First-principles data

Within r2SCAN+rVV10, NbSeCl3 (space group P2/c) is found to have a net moment of 0.0 μB/atom.
Within r2SCAN meta-GGA, Ni31Ir (space group I4/mmm) is found to have an energy of formation of 0.0 eV/atom.
Within HSE06, as a correction to r2SCAN+rVV10, the (100) surface of α-NbO2 (space group I41/a) is found to have an ionisation energy by HSE06 of 5.06 eV and an electron affinity by HSE06 of 3.56 eV.
Lu2RuIr3 (space group P6_3/mmc) was studied in r2SCAN meta-GGA, where its net moment equals 0.0 μB/atom.
Within r2SCAN meta-GGA, Bi3InO6 (space group R-3) is found to have an electronic permittivity by r2SCAN of 5.20.
Within r2SCAN meta-GGA, a (0001) slab of ScNi3Ga2 (space group P6_3/mmc) (remark: on (0001), next to Ni) is found to have a barrier to splitting adsorbed NH3 in r2SCAN of 1.36 eV, a barrier to splitting gaseous NH3 in r2SCAN of 0.61 eV and a transition-state energy for splitting NH3 in r2SCAN of 0.61 eV.
Within a hybrid's calculation of manganese's light (HSE06 ΔSCF on r2SCAN+U's structure, scaled to measurement), SrZnO2 (space group Pnma) is found to have an energy of Mn²⁺'s emission of 2.142 eV.
A (321) slab of Nb5GaSb2 (space group I4/mcm) was studied in r2SCAN meta-GGA, where its work function equals 4.1 eV.
Within a hybrid's calculation of manganese's light (HSE06 ΔSCF on r2SCAN+U's structure, scaled to measurement), CaTeO3 (space group P21) is found to have an energy of Mn²⁺'s emission of 1.621 eV.
Within r2SCAN+rVV10, Ti7Bi (space group Cmmm) (no spin) is found to have a density of 6.32 g/cm³, a cohesive energy of 4.62 eV/atom and a states at Fermi level of 1.676 per eV per atom.
Within r2SCAN meta-GGA, a (105) slab of BaAl2Si2 (space group I4/mmm) is found to have a work function of 3.3 eV.
Pd6Hg2B (space group Fm-3m) was studied in r2SCAN meta-GGA, where its energy of formation equals -0.3 eV/atom.